DFT results

At the r²SCAN+U+rVV10 level, alpha-CrF₄ shows a mean atomic volume of 11.9 A^3/atom. When CrF4 (C2/c) is measured, the volume is 12.42 Å³/atom (diffraction).
At the r²SCAN level, HfGaScO₅ (space group Pnma) shows a formation energy per atom of -3.23 eV atom⁻¹.
At the r²SCAN level, V₅Li₈S₁₄ (space group P2₁/m) shows a G-modulus of 31 GPa and an elastic modulus (E) of 78 GPa.
At the r²SCAN+rVV10 level, FeHg₂AgTe₄ (space group I4̄2m) shows a formation energy per atom of -0.08 eV atom⁻¹.
According to r²SCAN, Au₂MnZr (space group P2₁/m) has a maximum local moment m_max of 4.12 μB, a magnetization of 0.00 T, a spin polarization ratio at the Fermi energy (absolute value) of 0.00 % and an E(lowest non-FM order) − E(FM) of -85 meV per magnetic atom.
At the r²SCAN+rVV10 level, Y₂MoO₇ (space group P2₁) shows a theoretical density of 5.18 g/cc, a decomposition energy (negative if stable) of 65 meV per atom and an atomisation energy per atom of 6.34 eV atom⁻¹.
At the r²SCAN+U level, MoNbBa₂O₆ (space group Fm3̄m) shows a frozen-geometry noncollinear (NCL) energy gain of 0.0 meV per magnetic atom, a noncollinear stabilization energy relative to the most stable collinear configuration of 0.0 meV per magnetic atom and an energy gain of noncoplanar order over the lowest coplanar or collinear state of 0.0 meV per magnetic atom.
At the r²SCAN level, NiV₇ (space group Pm3̄) (remark: the magnetic order is undecided) shows a total magnetic moment per atom of 0.17 μ_B/atom.